ordered Ba0.25Ca0.75Se (space group P4/mmm) (under an applied pressure of 4 GPa) was studied in DD-RSH-CAM, where its calculated band gap equals 3.25 eV.
Within N12-SX, BaCd2O3 (space group P-3m1) (on the lattice of SrCd2O3) is found to have a calculated band gap of 2.43 eV.
Within vdW-DF-cx, HfV2MoO6 (space group R3) (remark: doubtful) is found to have a calculated band gap of 0.00 eV.
2H-WS2 (space group P63/mmc) (at 6 GPa) was studied in HSE06+D3(BJ), where its calculated band gap equals 1.21 eV. Experiment gives WS2 (2H, P63/mmc) at ambient pressure a band gap of 1.4 eV (bulk, indirect).
Within HSE06, CrC4 (space group P4/mnc) (remark: doubtful) is found to have a calculated band gap of 0.00 eV.
Hf2Ge (space group I4/mcm) (biaxially strained by -3% in the (001) plane, cell otherwise fixed) was studied in HISS, where its calculated band gap equals 0.00 eV. Experimentally, unstrained Hf2Ge (I4/mcm) has a band gap of 0 eV (metallic, no gap).
Within r2SCAN+D3(BJ)-ATM, K2AlTlTe4 (space group I-42m) is found to have a calculated band gap of 0.90 eV.
θ-aluminium oxide (space group C2/m) was studied in DD-r2SCANH, where its calculated band gap equals 8.44 eV. In the lab, it shows a band gap of 7.4 eV (θ).
Within r2SCAN+SOC, Zr3Ti3Ge2Sb (space group P-62m) is found to have a calculated band gap of 0.00 eV.
La2TeSeF2 (space group Amm2) was studied in DSH, where its calculated band gap equals 1.73 eV.
Within LDA, Cu2GaBTe2Se2 (space group C2) is found to have a calculated band gap of 0.55 eV.
Within HSE06, Hf2GeTiO8 (space group Cmmm) is found to have a calculated band gap of 3.42 eV.
ZrIrBi (space group F-43m) (using the ZrIrSb cell parameters) was studied in DD-RSH-CAM, where its calculated band gap equals 1.40 eV.
Cs2Li3H5 (space group C2/m) was studied in HSE06, where its calculated band gap equals 3.81 eV.
Sr2MnO3 (space group Immm) was studied in HSE06, where its calculated band gap equals 0.00 eV.
Within HSE06, Pb3ZnSe2Te2 (space group R3m) is found to have a calculated band gap of 0.52 eV.
Within DD-RSH-CAM, post-perovskite magnesium metagermanate (space group Cmcm) (under biaxial strain of +1% in the (010) plane) is found to have a calculated band gap of 6.23 eV. In experiments on unstrained MgGeO3 (Pbca), the optical gap is 5.68 eV (polycrystal, 295 K, diffuse reflectance).
Within HSE12, Zr2CSi (space group P63/mmc) is found to have a calculated band gap of 0.00 eV.
stannous iodide (SnI2) (space group P3m1) (sheared by +2.25% between the [0001] and [1-100] axes) was studied in DD-RSH-CAM, where its calculated band gap equals 2.62 eV. Experiment gives unstrained SnI2 (C2/m) a band gap of 2.4 eV.
ordered Mg0.25Cd0.75S0.5Te0.5 (space group Amm2) was studied in r2SCAN+D4, where its calculated band gap equals 1.26 eV.
Within rSCAN, K2BeGeTe4 (space group I-4) (+1% biaxial strain in the (001) plane) is found to have a calculated band gap of 1.16 eV.
Cd3SeTe2 (space group C2/c) was studied in HSE06, where its calculated band gap equals 0.00 eV.
Within HSE06, tetradymite Bi2Te2S (uniaxial ε_[11-20] = -3%, ε⊥ = 0) is found to have a calculated band gap of 0.73 eV. Experimentally, unstrained Bi2Te2S (R-3m) has a band gap of 0.22 eV (polycrystal, from the Seebeck coefficient against temperature).
Within DD-RSH-CAM+SOC, BaMg2P2O8 (space group R-3) is found to have a calculated band gap of 10.02 eV.